Calculated properties

PBE gives HfO6Sr2Zr (P4/mmm) a mean atomic volume of 14.4 Å3/atom.
MACE-MPA-0+D3(BJ) (machine-learned potential) predicts that ordered Sn0.5Si0.5O2 (Cmmm) (at 8 GPa) has a mean atomic volume of 9.7 Å3/atom.
revPBE predicts that CdMgNiY2 (Cmmm) has a mean atomic volume of 24.0 Å3/atom.
WC gives ordered Cd0.5Zn0.5Se (P3m1) a mean atomic volume of 25.1 Å3/atom.
SevenNet-0 (machine-learned potential) predicts that BF2NaO3Zn2 (R32) (at 5 GPa) has a mean atomic volume of 11.9 Å3/atom.
PBE+D3(BJ) predicts that ZrPtS4 (P2/c) (at 2 GPa) has a mean atomic volume of 19.1 Å3/atom.
PBE+D4 gives alpha-lithium aluminium oxide (R-3m) (+1.5% biaxial strain in the (0001) plane) a mean atomic volume of 8.3 Å3/atom. As measured, unstrained LiAlO2 (P41212) has a volume of 10.52 Å³/atom (diffraction).
PBEsol predicts that LiPb2Ru (Fm-3m) has a mean atomic volume of 18.7 Å3/atom.
PBEsol predicts that Si4TaTi2V (Pmmm) (-0.75% uniaxial strain along [010]) has a mean atomic volume of 14.0 Å3/atom.
PBEsol predicts that CdHgSe3Zn (P3m1) has a mean atomic volume of 26.4 Å3/atom.
rVV10 gives CdO4Sn2Zn (P4mm) a mean atomic volume of 16.1 Å3/atom.
r2SCAN gives ScAlN2 (P3m1) (-1.5% biaxial strain in the (0001) plane) a mean atomic volume of 12.2 Å3/atom.
CHGNet 0.3.0 (machine-learned potential) predicts that AgAl (Cmmm) has a mean atomic volume of 17.1 Å3/atom. As measured, AgAl (R-3m) has a volume of 17.18 Å³/atom (diffraction).
PBEsol predicts that ordered HgS0.75Te0.25 (I-42m) (I-42m order) has a mean atomic volume of 27.6 Å3/atom.
PBE gives Cd5S6Zn (P3m1) (+0.5% biaxial strain in the (0001) plane) a mean atomic volume of 25.6 Å3/atom.
MACE-MPA-0 (machine-learned potential) gives Bi3Na (Pm-3m) a mean atomic volume of 30.6 Å3/atom.
LDA predicts that Ni3O6S (R3) (remark: not the ground state) has a mean atomic volume of 8.7 Å3/atom.
r²SCAN+rVV10 predicts that In2Ge2O5 (P-3m1) has a mean atomic volume of 13.3 Å3/atom.
MACE-MPA-0 (machine-learned potential) gives zinc-blende gallium monoarsenide (+1.5% uniaxial strain along [110]) a mean atomic volume of 23.8 Å3/atom. In experiments on unstrained GaAs (F-43m), the volume is 22.59 Å³/atom (diffraction).
PBE gives face-centered cubic elemental tin a mean atomic volume of 28.1 Å3/atom. As measured, Sn (I41/amd) has a volume of 27.05 Å³/atom (diffraction).
PBE predicts that GaH6K2Li (Fm-3m) (at 3 GPa) has a mean atomic volume of 11.1 Å3/atom.
PBEsol predicts that CuPt-ordered In0.5Ga0.5Sb (R3m) has a mean atomic volume of 31.6 Å3/atom.
PW91 predicts that calcium selenogallate (CaGa2Se4) (I-4) has a mean atomic volume of 27.2 Å3/atom. Measurements on CaGa2Se4 (Fddd) find a volume of 25.00 Å³/atom (diffraction).
GFN1-xTB (tight binding) predicts that CSi6Sn (Cm) has a mean atomic volume of 19.5 Å3/atom.